Simulation summary

When Ba2EuSbO6 (Fm-3m) is calculated with r²SCAN+rVV10, corrected for spin-orbit coupling, the calculated band gap is 0.5 eV. We ran HSEsol on rock-salt thulium(II) telluride (4f electrons in the valence) and found that its calculated band gap is 0.6 eV. When it is measured, the band gap is 0.35 eV. When CsCl-type caesium bromide (on the r2SCAN+rVV10 structure) is calculated with G0W0 from PBE, the calculated band gap is 7.1 eV. Measurements on CsBr (Pm-3m) find a band gap of 7.3 eV (CsCl type, mostly low-temperature values). We ran HLE17 on rhombohedral bismuth(III) iodide (on the r2SCAN+rVV10 structure) and found that its calculated band gap is 2.8 eV. When it is measured, the optical gap is 1.81 eV (298 K, absorption edge, 200 um thick, optical transmission). When Ba2B6O9(OH)4 (P2_1, no. 4) is calculated with HSEsol, the calculated band gap is 7.2 eV. We ran r²SCAN0 on cubic perovskite rubidium cobalt trifluoride and found that its calculated band gap is 6.7 eV. When rock-salt lithium bromide (Fm-3m, no. 225) (on the r2SCAN structure) is calculated with mBJ, the calculated band gap is 7.0 eV. In the lab, it shows a band gap of 7.6 eV. We ran CAM-B3LYP on omeiite (OsAs2) (Pnnm) (on the r2SCAN structure) and found that its calculated band gap is 3.7 eV. Measurements on it find an optical gap of 0.9 eV (at 300 K, by optical reflection, on a polycrystal). We ran r²SCAN with spin-orbit coupling on Ba5Nb4O15 (P-3m1) (on the r2SCAN structure) and found that its calculated band gap is 3.2 eV. As measured, it has a band gap of 3.59 eV (powder, UV-vis diffuse reflectance). When mullite-type BiMn2O5 is calculated with DFT (r2SCAN), the calculated band gap is 1.6 eV. Experiment gives it a band gap of 1.2 eV (approximate value). When bismuth orthotantalate (Pnna, no. 52) is calculated with vdW-DF3-opt2, the calculated band gap is 3.0 eV. Experimentally, BiTaO4 (P-1) has a band gap of 2.77 eV (powder, UV-visible diffuse reflectance). We ran hybrid DFT (HSE06) on orthorhombic elemental iodine (on the r2SCAN+rVV10 structure) and found that its calculated band gap is 1.7 eV. Experiment gives it a band gap of 1.24 eV. When α-tungsten(VI) chloride is calculated with r²SCAN0, the calculated band gap is 3.7 eV. When α-anhydrous cadmium sulfate is calculated with B3LYP, the calculated band gap is 5.3 eV. We ran r²SCAN0 on lithium yttrium tetrafluoride (I4_1/a, no. 88) (on the r2SCAN structure) and found that its calculated band gap is 11.6 eV. Experimentally, it has a band gap of 10.48 eV. We ran vdW-DF-cx on spinel mercury thioindate and found that its calculated band gap is 0.4 eV. In experiments on it, the band gap is 2.0 eV (spinel, 300 K, direct, optical). We ran QSGW with the vertex on scheelite-type barium tungsten oxide (on the r2SCAN structure) and found that its calculated band gap is 8.1 eV. When antifluorite dipotassium monoxide is calculated with rVV10, the calculated band gap is 1.6 eV. When half-Heusler HfPtSn is calculated with MS2, the calculated band gap is 0.9 eV. When barium magnesium tantalum oxide (P-3m1, no. 164) (on the r2SCAN structure) is calculated with CAM-B3LYP, the calculated band gap is 8.1 eV. We ran LAK on PbCu2O2 (C2/c, no. 15) (on the r2SCAN structure) and found that its calculated band gap is 0.9 eV. As measured, it has a band gap of 1.7 eV (powder, optical measurement). We ran hybrid DFT (HSE06) on iridium triantimonide (Im-3, no. 204) (on the r2SCAN structure) and found that its calculated band gap is 0.7 eV. We ran DD-RSH-CAM with spin-orbit coupling on CsSbSe2 (P2_1/c, no. 14) (on the r2SCAN+rVV10 structure) and found that its calculated band gap is 2.3 eV. We ran G0W0 from HSE06 on indium trihydroxide (R-3, no. 148) (on the r2SCAN structure) and found that its calculated band gap is 6.1 eV. As measured, In(OH)3 (cubic, Im-3) has a band gap of 4.99 eV (powder, UV-vis diffuse reflectance). We ran hybrid DFT (HSE06) on rhodochrosite (manganous carbonate) (R-3c, no. 167) and found that its calculated band gap is 5.5 eV. When orthorhombic lanthanum iron oxide (Pnma, no. 62) is calculated with DFT (r2SCAN), the calculated band gap is 1.7 eV. We ran r²SCAN+rVV10 on indium tribromide (C2/m, no. 12) and found that its calculated band gap is 3.0 eV. When KAg2PS4 (I-42m, no. 121) is calculated with vdW-DF2, the calculated band gap is 0.8 eV. Measurements on it find an optical gap of 2.92 eV (at an unstated temperature, from a Tauc plot). We ran r²SCAN0 on Li2Mo2O5(SeO3)2 (Pmn2_1, no. 31) and found that its calculated band gap is 4.8 eV. When LiCrGe2O6 (P21/c) is calculated with HSE06+D3, the calculated band gap is 5.0 eV. We ran r²SCAN+D4 on BaNd2CuO5 (P4/mbm) (remark: 4f levels left out) and found that its calculated band gap is 1.6 eV. We ran AM05 on orthorhombic GeS2 (Fdd2) (remark: it relaxed far from the starting structure) and found that its calculated band gap is 2.3 eV. As measured, GeS2 (amorphous) has an optical gap of 3.15 eV.